First-principles data

| compound | space group | system | functional | remark | result | measured |
|---|---|---|---|---|---|---|
| antiperovskite Sr₃GeO | Pnma, No. 62 | - | sX-LDA | - | theoretical lowest direct bandgap 0.436 eV | - |
| monoclinic C₄O₂Se₄ | P2₁/c, No. 14 | (010)-plane biaxial strain: +0.75% | PBEsol+D3(BJ) | - | theoretical lowest direct bandgap 2.768 eV | - |
| Ge3SnSe2Te2 | P4mm | +0.8% uniaxial strain along [110] | DFT-HSE06 | - | theoretical lowest direct bandgap 0.652 eV; total energy per atom referenced to zero strain 0.650 meV/atom; longitudinal stress in uniaxial tension (+) or compression (−) 1.071 GPa | - |
| Hg3Zn2S2Te3 | Imm2 | - | DFT-HSE06 | - | theoretical lowest direct bandgap 0.625 eV | - |
| rhombohedral NaLi₂Rh₃S₆ | R3̄, No. 148 | +1.6% uniaxial deformation along [0001] | DSH | - | theoretical lowest direct bandgap 2.572 eV | - |
| HfSiO4 | I41/amd | - | DFT-HSE06 | - | theoretical lowest direct bandgap 7.643 eV; harmonic mean of the directional hole effective masses 2.280 m₀ | - |
| monoclinic Al₂Ti₂O₇ | C2/c, No. 15 | - | MVS | - | theoretical lowest direct bandgap 4.312 eV | - |
| Bi2S3 | Pccn | +1.6% biaxial strain in the (001) plane | DFT-HSE06 | - | theoretical lowest direct bandgap 2.526 eV | Bi2S3 (Pnma): smallest direct gap = 1.7 eV (electrodeposited film) |
| monoclinic RbLiCuAs | P2₁/m, No. 11 | (001)-plane biaxial strain: +3% | evGW0@PBEsol | - | theoretical lowest direct bandgap 1.414 eV | - |
| N-niobium(V) oxide | C2/m, No. 12 | (001)-plane biaxial strain: -3.6% | M08-SO | - | theoretical lowest direct bandgap 6.962 eV | unstrained Nb2O5 (orthorhombic T-phase, Pbam): band gap = 3.42 eV (powder, UV-vis spectroscopy) |
| Pb5BeS3Se3 | P3m1 | - | PBE0 | - | theoretical lowest direct bandgap 2.423 eV | - |
| monoclinic TlNbOBr₄ | C2, No. 5 | - | B1WC | - | theoretical lowest direct bandgap 2.257 eV | - |
| monoclinic C₁₆H₈Br₂As₂O₂ | P2₁/c, No. 14 | - | HSE06+D3 | doubtful: the cells may differ in a second way, such as a distortion that only some of them made, so their differences needn't come from the stated change | theoretical lowest direct bandgap 1.239 eV | - |
| K2ScH5 | P4/mmm | on the lattice of K2AlH5 | DSH | - | theoretical lowest direct bandgap 5.111 eV | - |
| orthorhombic LuSeCl | Pmmn, No. 59 | - | LDA (VWN) | - | theoretical lowest direct bandgap 1.994 eV | - |
| SnBi4S7 | Cm | - | B3PW91 | - | theoretical lowest direct bandgap 1.431 eV | - |